{"formula": "B3AlP4", "sg": "Amm2", "xc": "B3LYP", "calculated band gap [eV]": 2.00}
{"formula": "orthorhombic Ti2Ir5Mn", "sg": "Amm2, #38", "xc": "vdW-DF-cx", "net spin moment [Bohr magnetons per atom]": 0.37}
{"formula": "tetragonal MgAg6Al", "sg": "P4/mmm, #123", "xc": "GAM", "min. optical phonon freq. at Γ (imag. as negative) [cm⁻¹]": 45.97}
{"formula": "trigonal VWS3Se", "sg": "P3m1, #156", "case": "4 GPa", "xc": "HSE06+D3(BJ)", "net spin moment [Bohr magnetons per atom]": 0.17}
{"formula": "Li2NbVTe4", "sg": "P-6m2", "xc": "GGA-PBEsol", "formation energy from the elements [eV atom⁻¹]": -0.62}
{"formula": "monoclinic NiVO4", "sg": "P2/c, #13", "xc": "GGA-PBEsol", "net spin moment [Bohr magnetons per atom]": 0.16}
{"formula": "tetragonal V6Ga2C", "sg": "I4/mmm, #139", "case": "under biaxial strain of -1.5% in the (100) plane", "xc": "GGA-PBEsol", "remark": "doubtful: the cells may differ in a second way, such as a distortion that only some of them made, so their differences needn't come from the stated change", "density of states within about 0.2 eV of the Fermi energy [states/eV per atom]": 0.722, "energy relative to the unstrained structure [meV/atom]": 0.734, "average in-plane stress (σxx + σyy)/2 (tensile > 0) [GPa]": -1.824}
{"formula": "Cd2Mn2SSe3", "sg": "P1", "case": "-1.2% uniaxial strain along [001]", "xc": "TPSS", "electron effective mass [m_e]": 0.20}
{"formula": "stannite-type Cu2MnSnS4", "measured": "ordered moment = 4.28 μB (single crystal, for Mn, 2 K, single-crystal neutron diffraction)", "xc": "GGA-PBEsol", "density of states within about 0.2 eV of the Fermi energy [states/eV per atom]": 0.155, "spin polarization near the Fermi level [%]": 26.65, "largest on-site spin moment [μB]": 3.988}
{"formula": "rhombohedral KRhCl6", "sg": "R-3, #148", "xc": "PBEsol+DMFT", "largest lasting magnetic moment of any d shell in the paramagnetic regime [μB]": 0.327, "max. d-shell μ_inst [μB]": 1.390, "mass enhancement factor": 1.127}
{"formula": "cubic MgTaRuAu", "sg": "F-43m, #216", "xc": "HSE", "density of states within about 0.2 eV of the Fermi energy [states/eV per atom]": 0.515, "⟨vF⟩ [10⁵ m/s]": 5.263}
{"formula": "rhombohedral RuCo2CuAl4", "sg": "R-3m, #166", "xc": "rSCAN", "V/N [Å³ per atom]": 12.3}
{"formula": "Magnéli phase Ti9O17", "case": "ε_biax = +2% in the (010) plane, all other strains zero", "xc": "GGA-PBEsol", "calculated band gap [eV]": 0.00}
{"formula": "orthorhombic Rb2TaNbO6", "sg": "Imm2, #44", "case": "shear strain of +2.25% between the [010] and [100] directions", "xc": "DD-RSH-CAM", "calculated minimum direct energy gap [eV]": 4.776}
{"formula": "tetragonal MgBePb2P4", "sg": "I-4, #82", "xc": "r²SCAN", "V/N [Å³ per atom]": 23.5}
{"formula": "rhombohedral Mo6Al7", "sg": "R-3m, #166", "case": "+2% [0001] uniaxial strain", "xc": "M06-SX", "calculated band gap [eV]": 0.00}
{"formula": "orthorhombic Si3GeC2", "sg": "Cmc2_1, #36", "case": "-0.5% [100] uniaxial strain", "xc": "HSE", "calculated minimum direct energy gap [eV]": 2.107, "directional harmonic mean hole mass ⟨1/mh*⟩⁻¹ [m_e]": 0.555, "energy relative to the unstrained structure [meV/atom]": 0.354, "uniaxial stress σ (positive in tension) [GPa]": -1.673}
{"formula": "Rh2Co", "sg": "C2/m", "case": "+1.5% uniaxial strain along [010]", "xc": "GGA-PBEsol", "longest Rh bond length in the first coordination shell [Å]": 2.694, "average strain perpendicular to the loading direction [%]": -0.424}
{"formula": "CsCl-type RhIn", "sg": "Pm-3m, #221", "case": "under biaxial strain of -0.5% in the (110) plane", "measured": "unstrained RhIn (Pm-3m): volume = 16.32 Å³/atom (diffraction)", "xc": "SevenNet-0 (machine-learned potential)", "V/N [Å³ per atom]": 17.0}
{"formula": "GeSnO2Cl2", "sg": "P4mm", "xc": "DFT-LDA", "formation energy from the elements [eV atom⁻¹]": -1.31}
{"formula": "rhombohedral TiBi2FeO6", "sg": "R-3, #148", "case": "under biaxial strain of +1.5% in the (0001) plane", "xc": "PET-OMat-S (machine-learned potential)", "V/N [Å³ per atom]": 13.3}
{"formula": "trigonal Ag2ClI", "sg": "P3m1, #156", "case": "+1% [11-20] uniaxial strain", "xc": "GFN1-xTB (tight binding)", "calculated minimum direct energy gap [eV]": 2.300}
{"formula": "orthorhombic Hf2TiNi4Ge4", "sg": "Immm, #71", "xc": "HISS", "calculated band gap [eV]": 0.00}
{"formula": "monoclinic In2Ga2GeO8", "sg": "C2/m, #12", "xc": "r²SCAN", "a [Å]": 12.95, "b lattice parameter [Å]": 3.152, "c [Å]": 9.747, "ρ [g/cm^3]": 5.817, "⟨dNN⟩ [Å]": 1.880, "conventional unit cell angle β [deg]": 125.2}